{"formula": "1T-TiS2", "xc": "DFT-r2SCAN", "crystal cohesive energy [eV atom⁻¹]": 5.01, "experiment": "cohesive energy = 4.94 eV per atom (heats of formation)"}
{"formula": "SbTeI", "sg": "No. 12", "xc": "B3LYP", "remark": "it relaxed far from the starting structure", "theoretical energy band gap [eV]": 2.01, "experiment": "SbTeI (phase not stated): optical gap = 1.25 eV (along c, E parallel to c)"}
{"formula": "Sn3CdCs2Se8", "sg": "No. 19", "xc": "AM05", "volume [Å³/atom]": 36.7, "experiment": "volume = 33.44 Å³/atom (293 K, diffraction)"}
{"formula": "RbTiO5As", "sg": "No. 33", "xc": "r²SCANh", "volume [Å³/atom]": 14.8, "experiment": "volume = 14.90 Å³/atom (295 K, diffraction)"}
{"formula": "Pb", "sg": "Fm-3m", "xc": "revTPSS", "c33 [GPa]": 56.7, "c44 [GPa]": 22.2, "c66 [GPa]": 22.2, "experiment": "C44 = 14 GPa (single crystal, 298 K)"}
{"formula": "D024 ZrPd3", "sg": "P63/mmc", "xc": "PBE+D3", "E_form [eV atom⁻¹]": -0.86, "experiment": "formation enthalpy = -338 kJ/mol"}
{"formula": "monoclinic CrS", "xc": "DFT-r2SCAN", "volume [Å³/atom]": 16.7, "experiment": "CrS (P63/mmc): volume = 14.81 Å³/atom (diffraction)"}
{"formula": "chalcopyrite GaAgSe2", "sg": "No. 122", "xc": "PBE+D3", "bulk modulus K [GPa]": 56, "experiment": "bulk modulus = 59.8 GPa (chalcopyrite)"}
{"formula": "Sn2ZnSr2OS6", "sg": "No. 113", "case": "r2SCAN-optimized structure", "xc": "G0W0@PBE", "theoretical minimum direct band gap [eV]": 3.51, "experiment": "band gap = 3.52 eV (tetragonal)"}
{"formula": "AlB2-type CrB2", "xc": "rev-vdW-DF2", "local spin moment on Cr [μB]": 1.14, "experiment": "ordered moment = 0.5 μB (hexagonal C32 (AlB2-type), single crystal, for Cr, neutron scattering)"}
{"formula": "SrFe2As2", "sg": "I4/mmm", "xc": "r²SCAN+D4", "E_form [eV atom⁻¹]": -0.64}
{"formula": "monoclinic W2LuKO8", "xc": "RPBE", "cell length a [Å]": 11.079, "cell length b [Å]": 10.444, "cell parameter along the c axis [Å]": 7.778, "β angle [degrees]": 131.74, "experiment": "a = 10.576, b = 10.214, c = 7.487 Å (single crystal, single-crystal X-ray diffraction, on the paper's own axes)"}
{"formula": "enargite-type Cu3PS4", "case": "r2SCAN-optimized structure", "xc": "DD-RSH-CAM with spin-orbit coupling", "theoretical energy band gap [eV]": 2.58}
{"formula": "Ti5Ge3", "sg": "P63/mcm", "xc": "r²SCAN+rVV10", "magnetic moment [μB/atom]": 0.00}
{"formula": "La2O2Te", "sg": "No. 139", "case": "r2SCAN-optimized structure", "xc": "r²SCAN with independent particles and HSE06's gap, where absorption reaches 1 per μm", "remark": "by direct transitions alone, 0.28 eV above the indirect gap", "theoretical E_g (optical) [eV]": 3.06}
{"formula": "SiB6", "sg": "No. 221", "xc": "DFT (LDA)", "volume [Å³/atom]": 9.7, "experiment": "volume = 10.06 Å³/atom (diffraction)"}